First-principles data

Q: What does GGA-PBEsol give for fcc Ni?
A: The elastic constant C12 is 183.3 GPa, the elastic constant C44 is 146.4 GPa and the largest spin moment on one atom is 0.591 μB.
Experiment gives it a C12 of 147.3 GPa (single crystal, 293 K, adiabatic), a C44 of 123.5 GPa (fcc, single crystal, 300 K) and an ordered moment of 0.6 μB (fcc, for Ni, 0 K, neutron diffraction).

Q: What does GGA-PBE give for CoNiAl$_{2}$ intermetallic (No. 225)?
A: The elastic constant C12 is 137.6 GPa, the elastic constant C44 is 127.6 GPa, the largest spin moment on one atom is 0.617 μB, the Poisson's ratio (Hill average) is 0.294, the longitudinal speed of sound in a polycrystal is 6.661 km/s and the transverse speed of sound in a polycrystal is 3.599 km/s.

Task: estimate the GGA-PBEsol result for zinc-blende FeO (No. 216) (on the lattice of ZnO).
Answer: elastic constant C12 143.1 GPa, elastic constant C44 4.81 GPa, largest spin moment on one atom 3.583 μB, Poisson's ratio (Hill average) 0.473, longitudinal speed of sound in a polycrystal 5.745 km/s and transverse speed of sound in a polycrystal 1.292 km/s
As measured, FeO (Fm-3m) has an ordered moment of 4.03 μB (for Fe, for the composition Fe₀.₉₉O, at 8 K, by neutron diffraction, on a powder). As measured, unstrained FeO (rock salt, Fm-3m) has a longitudinal speed of sound of 6.35 km/s (polycrystal) and a transverse speed of sound of 3.06 km/s (polycrystal).

Q: What does r²SCAN give for bcc Fe (Im-3m)?
A: The elastic constant C12 is 156.4 GPa, the elastic constant C44 is 103.4 GPa, the largest spin moment on one atom is 2.806 μB, the Poisson's ratio (Hill average) is 0.332, the longitudinal speed of sound in a polycrystal is 5.881 km/s and the transverse speed of sound in a polycrystal is 2.949 km/s.
In the lab, it shows a C12 of 136 GPa (bcc, single crystal, 298 K), a C44 of 116 GPa (α (ferrite), single crystal), an ordered moment of 2.175 μB (α, for Fe, 300 K, spin moment), a Poisson's ratio of 0.293 (293 K, soft), a longitudinal speed of sound of 5800 m/s (bcc) and a transverse speed of sound of 3.24 km/s (polycrystal, 295 K).